crystal, symmetry, case, method, remark, result, lab value
V7Fe6, R-3m, -, PET-OMat-S (machine-learned potential), -, elastic modulus C44 58.93 GPa; Voigt-Reuss-Hill Poisson ratio ν_VRH 0.317; aggregate compressional wave velocity VP 5.977 km s⁻¹; transverse elastic wave velocity in the polycrystal 3.097 km s⁻¹; elastic Debye temperature θD 448.9 K, -
Bi2MnCa, "I-4m2, #119", uniaxial strain ∥ [100]: +3%, PBE, doubtful, density of states N(E) averaged over approximately EF ± 0.2 eV 0.239 states/eV per atom, -
Zn3CdS3Se, "Cm, #8", "(001) biaxial strain, ε = +1.6%", PBE0@PBE, -, calculated direct band gap 3.157 eV, -
ZnCuSc2Si4, "P-4m2, #115", -, PET-OMAD-S (machine-learned potential), -, elastic modulus C44 85.17 GPa, -
TiSiO4, Cmmm, -, LDA, -, calculated direct band gap 1.061 eV, -
Pd2Si, Pnma, -, PBE, -, volume 14.6 Å³/atom, Pd2Si (P-62m): volume 13.94 Å³/atom (diffraction)
rock-salt LaS, Fm-3m, -, LDA, -, volume 24.2 Å³/atom, volume 24.24 Å³/atom (diffraction)
SnPb6Se7, "I4/mmm, #139", -, PET-OMat-S (machine-learned potential), -, volume 29.7 Å³/atom, -
ReO3-type tungsten trioxide, -, "(001) biaxial strain, ε = +1%", PBEsol, doubtful, frequency of the lowest Γ-point optical mode (negative values denote imaginary frequencies) -304.2 1/cm, -
Al6PAs3Sb2, "P3m1, #156", -, PET-OMat-S (machine-learned potential), -, elastic modulus C44 27.90 GPa; Voigt-Reuss-Hill Poisson ratio ν_VRH 0.266; empirical Vickers hardness estimate 5.039 GPa; aggregate compressional wave velocity VP 5.368 km s⁻¹; transverse elastic wave velocity in the polycrystal 3.030 km s⁻¹; elastic Debye temperature θD 342.4 K, -
W3MoSe6Te2, -, "sheet, uniaxially strained in-plane by +2%, normal to a shortest lattice vector", PBEsol, -, "E_strain 4.042 meV atom⁻¹; in-plane uniaxial stress (+ tensile, − compressive) 2.149 N/m", -
W2Zn3Mg3N8, "Pm, #6", "(001) biaxial strain, ε = +1.5%", SevenNet-l3i5 (machine-learned potential), -, E_strain 3.172 meV atom⁻¹; avg. in-plane stress (+ = tension) 2.591 GPa, -
SnSiGe2, C2/m, -1% biaxial strain in the (001) plane, PBE, -, maximum distance from Ge to its first-shell neighbors 2.681 angstrom; strain component in the direction normal to (001) 0.640 %, -
Al2ScInO6, "P21/c, #14", "(001) biaxial strain, ε = -0.5%", PET-MAD-S 1.6 (machine-learned potential), without LO-TO splitting, ω_max(Γ) 810 1/cm, -
zirconium titanate, "P4/mmm, #123", -, r2SCAN, -, conduction-band effective mass 1.94 m_0, -
CuYOSe, "R3m, #160", -, MACE-MPA-0 (machine-learned potential), -, formation energy from the elements -1.81 eV atom⁻¹, -
gallium selenide, -, "sheet, uniaxially strained in-plane by +3%, normal to a shortest lattice vector", HSE06@PBE, -, calculated direct band gap 2.374 eV, -
strontium gallium tantalate, "I4/m, #87", "(001) biaxial strain, ε = +0.5%", HSE06@PBE, -, calculated band gap Eg 5.90 eV, -
Al4TeSeS2, P3m1, at 3 GPa, rVV10, -, conduction-band effective mass 0.57 m_0, -
SnNb3Se2S6, -, "sheet, +3% in-plane biaxial strain", PBE, doubtful, density of states N(E) averaged over approximately EF ± 0.2 eV 0.374 states/eV per atom, -
6R-tantalum diselenide, "R3m, #160", relaxed from R3m polymorph 2, r2SCAN+rVV10, doubtful: it includes the strain energy of another functional's geometry, total energy per atom referenced to the 2H (trigonal prismatic) polymorph 3.96 meV atom⁻¹, -
GaAlP2, P3m1, "+1.6% uniaxial strain along [0001], other dimensions held", r2SCAN, -, conduction-band effective mass 0.28 m_0, -
ZrHfPb2O6, "I4/m, #87", -, SevenNet-l3i5 (machine-learned potential), without LO-TO splitting, ω_max(Γ) 756 1/cm, -
Zr5HfN6, "C2/m, #12", -, PET-OMAD-S (machine-learned potential), -, volume 11.7 Å³/atom, -